First-principles data

Q: What does r²SCAN+rVV10 give for Zn2SeCl2 (I-4m2)?
A: The volume is 23 Å³ per atom.

Q: What does r²SCAN+rVV10 give for B1 Na1 O12 Si5 (No. 4)?
A: The volume is 15 Å³ per atom.

Q: What does r²SCAN+D4 give for Ge1 Hf1 Te4 (No. 36)?
A: The volume is 30 Å³ per atom.
In the lab, it shows a volume of 29.03 Å³/atom (290 K, diffraction).

Q: What does r²SCAN give for Ca1 N2 Ta1 (No. 166)?
A: The volume is 12 Å³ per atom.

Task: estimate the r²SCAN+rVV10 result for Cl1 O6 Ta1 Te2 (No. 2).
Answer: volume 17 Å³ per atom

Task: estimate the GGA-PBE result for Cu3 Ta2 Ti2 (No. 191).
Answer: volume 15 Å³ per atom

Q: What does r²SCAN+rVV10 give for Ag1 Au2 Rb1 Te2 (No. 12)?
A: The volume is 33 Å³ per atom.

Q: What does r²SCAN+rVV10 give for Cu1 I1 P4 S3 (No. 2)?
A: The volume is 25 Å³ per atom.